Calculations on Cu2InSn in Pmmn with SevenNet-0 (machine-learned potential) yield a ΔE_f of -0.01 eV atom⁻¹. Calculations on Sb substituting for Sn (site 3 of 4) in La3Ru2Sn7 in P2/m (1 in 14) with DFT-r2SCAN yield a substitution energy E_sub of -0.29 eV. In the lab, bulk TiSe2 (1T, normal state (1x1x1), P-3m1) shows a band gap of 0.08 eV (300 K, ARPES). With DFT-HSE06, we obtain for the (001) surface of TiSe2 in Fd-3m (5.0 Å film) a computed bandgap energy of 1.24 eV. With DFT-PBEsol, we obtain for a film with its surfaces parallel to the (001) planes of CrIr2 (film thickness ca. 8 Å, {0001} surface in the underlying hexagonal setting, Au substitution at the outermost Ir positions) (remark: doubtful) a density of states within about 0.2 eV of the Fermi energy of 0.947 states/eV per atom, a spin polarisation near the Fermi level of 6.03 % and a maximum atom-resolved spin moment of 2.182 μB. Calculations on W4Cr9 in R-3m with PET-OMat-S (machine-learned potential) yield a mean atomic volume of 13.1 A^3/atom. With PET-MAD-S 1.6+D3(BJ) (machine-learned potential), we obtain for an arsenic substitutional on sulfur (site 3 of 3) in Hg6S5Te in C2 (on 1 of 15 sublattice sites) a substitution energy E_sub of 1.33 eV. With DFT-PBEsol, we obtain for an indium substitutional on gallium in RhCoZnGa in F-43m (on 1 of 8 sublattice sites) a substitution energy E_sub of 1.04 eV. Calculations on an aluminum substitutional on zinc in Mg3Y3AgCuZn in P3 (on 1 of 6 sublattice sites) with DFT-HSE06 yield a density of states within about 0.4 eV of the Fermi energy of 0.668 states/eV per atom. With vdW-DF3-opt2, we obtain for an arsenic substitutional on antimony in ZrPd2Sb in P63/mmc (on 1 of 8 sublattice sites) a substitution energy E_sub of 0.21 eV. With DFT (LDA), we obtain for a (101)-oriented surface of Rh2CoAl3 in P4/mmm (slab thickness = 11.1 Å) (remark: doubtful: it includes the strain energy of another functional's geometry) a surface formation energy of 2.97 J/m^2. With r2SCAN+rVV10, we obtain for a nickel substitutional on germanium in β-trigermanium tetranitride in P63/m (Ni doping level: 8.33%) a computed maximum gap around the Fermi energy of 0.867 eV and a computed highest occupied to lowest unoccupied eigenvalue gap of 0.117 eV. In experiments on Cu2ZnGeS4 (I-42m), the band gap is 2.25 eV (stannite, 300 K, direct). Calculations on stannite Cu2ZnGeS4 in I-42m with vdW-DF3-opt2 yield a computed maximum gap around the Fermi energy of 0.267 eV and a computed highest occupied to lowest unoccupied eigenvalue gap of 0.267 eV.